Simulation summary

Ca₂La₄Sn₂ON [#139] was studied in WC, where its calculated VBM–CBM gap equals 0.00 eV.
Within MS-PBEl, Rh₃Cu₂In [#123] (remark: doubtful: it includes the strain energy of another functional's geometry) is found to have a heat of formation of -0.03 eV per atom.
Li2TiCl6 [R-3] (on the lattice of Li2HfCl6) was studied in HSE12s, where its calculated lowest direct bandgap equals 3.846 eV.
IrCu [R-3m] was studied in DFT-PBEsol (remark: without LO-TO splitting), where its maximum zone-center phonon frequency (no LO-TO splitting) equals 267 cm^-1.
Ca₂Ta₂O₇ [#227] (-3% uniaxial strain along [111]) was studied in hybrid DFT (HSE06), where its cell volume per atom equals 12.7 Å³ per atom. Experimentally, unstrained Ca2Ta2O7 (Fd-3m) has a volume of 12.67 Å³/atom (diffraction).
Within DFT-PBEsol, TiMoAl₄ [#38] is found to have a polycrystalline longitudinal elastic wave velocity vl of 6.769 km s⁻¹, a shear sound speed (polycrystalline) of 3.562 km s⁻¹ and a Debye characteristic temperature from elastic data of 479.1 K.
Sr2Pd2SbAs [C2/m] was studied in AM05 (remark: doubtful: it includes the strain energy of another functional's geometry), where its heat of formation equals -0.89 eV per atom.
Within hybrid DFT (HSE06), Ga2Al2PAs3 [Fmm2] (+1.5% biaxial strain in the (001) plane) is found to have a calculated VBM–CBM gap of 1.88 eV.